## BaMn2Sb2 (I4/mmm)
LAK results
remark: in its own antiferromagnetic order
net magnetic moment: 0.00 μB/atom

## Hf3Si2 (P4/mbm, tetragonal)
rev-vdW-DF2 results
lattice constant a: 7.010 Å
lattice constant c: 3.633 Å
lab value: a = 7 Å (U3Si2 type)

## stannite Cu2CoSnS4
BLYP results
theoretical band gap: 0.07 eV

## rocksalt LiCl (Fm-3m, cubic)
optB86b-vdW results
formation energy: -2.03 eV/atom
lab value: formation enthalpy = -408 kJ/mol (cubic)

## cubic Rb2SnBr6
rev-vdW-DF2 results
lattice constant a: 10.640 Å
lab value: a = 10.6 Å (J1_1 (K2PtCl6 type), diffraction)

## OsO2 (P42/mnm)
PET-OMat (a learned potential that was trained on PBE), at its own relaxed structure and not DFT's results
formation energy: -0.88 eV/atom
lab value: formation enthalpy = -70.4 kcal/mol (298 K)

## C14 CaMg2
r2SCAN+D4 results
lattice constant a: 6.235 Å
lattice constant c: 10.089 Å
lab value: a = 6.253, c = 10.143 Å (diffraction)

## Ba2ZnSi2O7 (C2/c, monoclinic)
RPBE results
electronic permittivity: 3.08

## beta-NaFeO2
AM05 results
spin moment of Fe: 3.13 μB
lab value: ordered moment = 4.2 μB (β, for Fe, 290 K)

## CaCu5-type LaNi5 (P6/mmm)
PBE+D3 results
lattice constant a: 4.936 Å
lattice constant c: 3.942 Å
lab value: a = 5.016, c = 3.982 Å (powder, Debye-Scherrer X-ray diffraction)

## LiGaO2 (Pna21)
revPBE+D3 results
electronic permittivity: 3.31
lab value: electronic permittivity = 3.02 (along c, by spectroscopic ellipsometry)

## BaMnO3 (P63mc)
r²SCAN results
remark: the highest polar mode's
TO phonon at Γ: 612 cm⁻¹

## chalcopyrite CdGeAs2 (I-42d)
vdW-DF-cx results
lattice constant a: 5.969 Å
lattice constant c: 11.285 Å
lab value: a = 5.943, c = 11.217 Å (chalcopyrite, 298 K)

## L10 FePt
optB88-vdW results
volume: 14.0 Å³/atom
lab value: volume = 13.80 Å³/atom (diffraction)

## Nb3Br8 (R-3m, rhombohedral)
SCAN results
lattice constant a: 7.123 Å
lattice constant c: 40.286 Å
lab value: a = 7.08, c = 38.975 Å (β)

## wolframite-type MgWO4 (P2/c)
BLYP, under hydrostatic pressure results
bulk modulus: 124 GPa
lab value: bulk modulus = 144 GPa (single crystal, high-pressure single-crystal diffraction of Macavei and Schulz)

## 1T-HfTe2 (P-3m1)
vdW-DF-cx results
volume: 28.9 Å³/atom

## Bi2I4O13 (P212121, orthorhombic)
r²SCAN results
lattice constant a: 5.758 Å
lattice constant b: 12.375 Å
lattice constant c: 16.943 Å
lab value: a = 5.683, b = 12.394, c = 16.849 Å (163 K, diffraction, on the paper's own axes)

## orthorhombic SiSe2
PBEsol results
theoretical least direct gap: 1.70 eV

## B2 TlBr
PBEsol results
bulk modulus: 27 GPa
lab value: bulk modulus = 22.4 GPa (CsCl type, 300 K, adiabatic)

## bcc Na
r²SCAN results
longitudinal speed of sound: 3.38 km/s
transverse speed of sound: 1.70 km/s
Debye temperature: 157 K
lab value: longitudinal speed of sound = 3310 m/s (bcc), transverse speed of sound = 1620 m/s (at 12 MHz), Debye temperature = 158 K (low-temperature value)

## rutile NiF2 (P42/mnm, tetragonal)
vdW-DF2 results
theoretical band gap: 1.59 eV
lab value: band gap = 9.0 eV

## zircon-type YAsO4
r2SCANh results
formation energy: -2.64 eV/atom

## K3Ta2AsS11 (Cc, monoclinic)
r2SCAN-L results
volume: 25.2 Å³/atom
lab value: volume = 24.22 Å³/atom (100 K, diffraction)

## defect chalcopyrite CdIn2Te4
r²SCAN results
volume: 36.3 Å³/atom
lab value: volume = 34.10 Å³/atom (diffraction)

## YbAs (Fm-3m, cubic)
vdW-DF-cx results
lattice constant a: 5.716 Å
lab value: a = 5.698 Å (NaCl type)

## LaVO4 (P21/c)
r2SCAN+D3 results
volume: 13.8 Å³/atom
lab value: volume = 13.91 Å³/atom (diffraction)

## Ca2AlNbO6 (P21/c, monoclinic), on the r2SCAN+D4 structure
r²SCAN results
electronic permittivity: 4.24

## MnWO4 (P2/c, monoclinic)
RPBE results
static dielectric constant: 21.2
lab value: static permittivity = 14.3 (298 K, eps22 component, 5-500 kHz)

## CsBi4Te6 (C2/m)
rVV10 results
formation energy: -0.37 eV/atom

## CuSO4 (Pnma)
LAK results
lattice constant a: 8.452 Å
lattice constant b: 6.701 Å
lattice constant c: 4.865 Å
lab value: a = 8.396, b = 6.676, c = 4.827 Å (single crystal, 100 K, single-crystal X-ray diffraction, on the paper's own axes)

## half-Heusler LiZnP
r2SCAN+rVV10 results
formation energy: -0.64 eV/atom